Sn₂Ge₃S₂Te₃ [#8] (-1.6% axial strain in the [010] direction) was studied in DFT (r2SCAN), where its a-axis lattice constant equals 7.779 Å, its b-axis lattice constant equals 4.094 Å, its unit-cell edge length c equals 17.09 Å, its crystal density equals 5.525 g/cm^3, its ⟨d_NN⟩ equals 2.707 Å and its shortest Sn–neighbor distance in the first coordination shell equals 2.713 Å.
Within DFT (r2SCAN), 2H-ScCuO₂ (+2.4% biaxial strain parallel to (10-10)) (remark: without LO-TO splitting) is found to have a top zone-centre optical mode of 695 1/cm.
Within DFT (PBEsol), NbMo₃C₂N₂ [#156] (+1.6% axial strain in the [11-20] direction) is found to have a mean strain normal to the load axis of -0.343 %.
Within rev-vdW-DF2, SnMoSe₄ [#187] (biaxially strained by +2.25% in the (0001) plane, cell otherwise fixed) is found to have a ⟨d_NN⟩ of 2.674 Å, a shortest Mo–neighbor distance in the first coordination shell of 2.614 Å and a distance from molybdenum to the furthest atom in its first coordination sphere of 2.614 Å.
CdSc2S4 [I-4] was studied in PET-MAD-S 1.6 (machine-learned potential), where its C44 equals 15.43 GPa, its Poisson's ratio ν_H in the Hill approximation equals 0.335, its polycrystalline longitudinal elastic wave velocity v_l equals 3.711 km/s, its polycrystalline transverse sound velocity equals 1.849 km/s and its Debye temperature Θ_D from the average sound velocity equals 206.5 K.
Mo2SSe2Te [P3m1] was studied in PBE+D3(BJ), where its mean atomic volume equals 20.0 A^3/atom.
ZnSn3 [P63/mmc] was studied in DFT (r2SCAN) (remark: doubtful: the k-mesh, or the interpolation on it, may be too coarse), where its density of states N(E) averaged over approximately E_F ± 0.2 eV equals 0.430 states/eV per atom.
Within MACE-MPA-0 (machine-learned potential), MgSnN2 [P3m1] (at 16 GPa) is found to have a lowest optical-branch frequency at the BZ center (negative for an imaginary mode) of 124.7 1/cm.
Within PET-OMat-S (machine-learned potential), HfZrSi₄ [#22] is found to have a compression modulus of 124 GPa.
Within DFT (PBEsol), Pb2RuSnO6 [C2/m] is found to have a formation energy from the elements of -1.23 eV per atom.
Within DFT (PBE), SrCaAl₄Si₄ [#10] (-2% biaxial strain parallel to (001)) is found to have an a-axis lattice constant of 7.072 Å, a b-axis lattice constant of 4.110 Å, a unit-cell edge length c of 7.348 Å, a crystal density of 2.705 g/cm^3, a ⟨d_NN⟩ of 2.601 Å and a shortest Al–neighbor distance in the first coordination shell of 2.478 Å.
Within MACE-MPA-0+D3(BJ) (machine-learned potential), In₂GaAlO₆ [#146] (-3% axial strain in the [11-20] direction) is found to have a strain-induced change in total energy of 7.355 meV per atom and a uniaxial stress σ (positive in tension) of -7.112 GPa.
InGa₃B₂Sb₆ [#156] was studied in DFT (PBE) (remark: doubtful: it includes the strain energy of another functional's geometry), where its formation energy from the elements equals 0.23 eV per atom.
defect chalcopyrite zinc indium selenide (+1.5% biaxial strain parallel to (001)) was studied in DFT (r2SCAN), where its static ε_r equals 10.2.
Hf2ZrNb2N5 [R-3m] (-1% biaxial strain in the (0001) plane) was studied in DFT (PBE), where its lattice strain Δd/d_0 of the (0001) planes equals 0.906 %.
Within DFT (PBEsol), CrBiMoSb3 [Pm] (+2.4% uniaxial strain along [100], other dimensions held) is found to have a ⟨d_NN⟩ of 2.737 Å, a shortest Mo–neighbor distance in the first coordination shell of 2.710 Å and a distance from molybdenum to the furthest atom in its first coordination sphere of 2.818 Å.
NaMg4Sc [F-43m] (+1.2% uniaxial strain along [111]) was studied in DFT (PBEsol), where its mean atomic volume equals 24.9 A^3/atom.
Within DFT (PBE), Ba₃SnTi₂O₉ [#123] (external pressure of 4 GPa) is found to have an a-axis lattice constant of 4.050 Å, a unit-cell edge length c of 12.11 Å, a crystal density of 6.440 g/cm^3, a ⟨d_NN⟩ of 2.167 Å, a shortest Ti–neighbor distance in the first coordination shell of 1.964 Å and a distance from titanium to the furthest atom in its first coordination sphere of 2.025 Å.
CdPbSn [#69] was studied in DFT (r2SCAN), where its crystal density equals 8.831 g/cm^3, its ⟨d_NN⟩ equals 3.115 Å, its a-axis lattice constant equals 5.861 Å, its b-axis lattice constant equals 10.35 Å, its unit-cell edge length c equals 10.87 Å and its mean Cd-site bond distance (CN = 10) equals 3.151 Å.
Within rev-vdW-DF2, Mg₂Hg₂SSeTe₂ [#99] is found to have a mean atomic volume of 24.6 A^3/atom.
rutile (titania) (+1% biaxial strain parallel to (001)) was studied in MACE-MPA-0 (machine-learned potential), where its mean atomic volume equals 10.8 A^3/atom. In experiments on unstrained TiO2 (P42/mnm), the volume is 10.40 Å³/atom (diffraction).
Within DFT (PBE), Sn₄SSeTe₂ [#10] (biaxially strained by +3% in the (001) plane, cell otherwise fixed) is found to have a strain-induced change in total energy of 14.40 meV per atom and an average in-plane stress (tensile positive) of 2.632 GPa.
Within DFT (PBE), W₃Ru₃AlSi₂ [#189] (external pressure of 4 GPa) is found to have a computed band gap of 0.00 eV.
Within DFT (PBEsol), CoPdNi₂Ge₄ [#6] is found to have a density of states N(E) averaged over approximately E_F ± 0.2 eV of 0.332 states/eV per atom.